Calculated properties

With HSE, we obtain for the F₆GeK₂Mn(101̄0) surface (R3̄) (3.5 Å film) an E_vac − E_VBM of 6.01 eV. With GGA-PBEsol, we obtain for AgCNi₃ (Pm3̄m) a mass per unit volume of 9.092 g cm⁻³, an average nearest-neighbor distance ⟨d_NN⟩ of 2.047 Å and an avg. distance from Ag to its 12 NNs of 2.674 Å. Calculations on Al₆In₂Sb₇Sn (Imm2) (middle pair) with PET-OMAD-S (machine-learned potential) (remark: doubtful: the cells may differ in a second way, such as a distortion that only some of them made, so their differences needn't come from the stated change) yield a pairwise interaction energy ΔE_int (positive = repulsive) of -0.100 eV. Calculations on NpO₂Se₂Th (Imma) with r²SCAN (remark: doubtful: it includes the strain energy of another functional's geometry) yield a formation enthalpy of -3.00 eV/atom. Calculations on the SbSiV(100) surface (P4/nmm) (8.8 Å film) with r²SCAN yield a surface energy σ of 1.51 J/m^2. Calculations on a film, in (100) orientation, of GeIrLa₂ (about 11 Å thick (on the ordered crystal's own axes), with Sc for the outermost La) with HSE yield an average DOS within approximately ±0.2 eV of the Fermi level of 0.750 states/eV per atom. Calculations on P substituting for Te in CdZn2S2Te (Imm2) (1 in 5) with r²SCAN yield a substitutional energy of 0.97 eV. With r2SCAN+D3(BJ), we obtain for HfSe₂TaTe₂ (P2/m) a formation enthalpy of -0.93 eV/atom. With r2SCAN+D3(BJ), we obtain for AsCu₄ (I4/m) a calculated electronic band gap of 0.00 eV. Calculations on the CoEuGe₃(100) surface (I4mm) (8.5 Å film) with GGA-PBEsol yield a vacuum work function of 4.08 eV. Calculations on Cl₂Ni₃O₁₀Se₄ (C2/m) with r²SCAN (remark: not the ground state) yield a formation enthalpy of -0.93 eV/atom. With r²SCAN, we obtain for the point defect P_As in As₂Pd₄Sc (P4₂/mnm) (1 in 8) a substitutional energy of -0.63 eV. Calculations on the point defect Cl_S (next to 3 Sn) in HfS₂Se₆Sn₃ (Pm) (1 in 8) with rev-vdW-DF2 yield a substitutional energy of -1.14 eV. With r²SCAN, we obtain for Pb4SSeTe2 (C2/m) a shortest interatomic distance of 3.031 Å. With r²SCAN, we obtain for Ti3Au4 (I4/mmm) an average DOS within approximately ±0.4 eV of the Fermi level of 0.550 states/eV per atom, a spin polarisation in the vicinity of the Fermi level of 14.44 % and a highest spin magnetic moment among all atomic sites of 0.526 μ_B. With GGA-PBEsol, we obtain for the Sc₆Se₅Zn(010) surface (C2/m) (5.7 Å film) an average DOS within approximately ±0.2 eV of the Fermi level of 0.597 states/eV per atom. With r2SCAN+rVV10, we obtain for a rhenium atom occupying a selenium lattice site (site 2 of 2) in 3R-GaSe (1/14 substitution) (remark: doubtful: differences from other cells or methods may come from unequal k-meshes, smearings or other settings) a highest spin magnetic moment among all atomic sites of 2.267 μ_B. With HSE, we obtain for the Bi₂Se₂Te(100) surface (Immm) (10.6 Å film) a calculated electronic band gap of 0.83 eV. Experimentally, bulk Bi2Se2Te (alloy, R-3m) has a band gap of 0.25 eV (ARPES at 10-80 K). With LDA, we obtain for CuMg₄Se₅ (Immm) (remark: doubtful: it includes the strain energy of another functional's geometry) a formation enthalpy of -0.98 eV/atom. With GGA-PBEsol, we obtain for Bi₃Sb₂Se (C2/m) an elastic Debye temperature θ_D of 141.3 K. With r²SCAN, we obtain for La₃Li₂Sr (P4/mmm) a calculated electronic band gap of 0.00 eV. With GGA-PBEsol, we obtain for the point defect Ge_Si[0] in ordered Si₀.₅Ge₀.₅ (P3m1) (36-atom cell, Si-rich) a defect formation energy of -0.07 eV. Calculations on the Co₅Fe₄(100) surface (I4/mmm) (8.4 Å film) with r2SCAN+rVV10 yield an average DOS within approximately ±0.2 eV of the Fermi level of 0.552 states/eV per atom, a spin polarisation in the vicinity of the Fermi level of -54.12 % and a highest spin magnetic moment among all atomic sites of 3.219 μ_B. Calculations on the point defect V_Ga[0] (site 1 of 4) in AlGa₂NP₂ (Cm) (36-atom cell) with r²SCAN yield a mean outward relaxation of the nearest neighbours around the defect of 0.349 Å and a largest displacement magnitude among host-lattice atoms of 0.851 Å.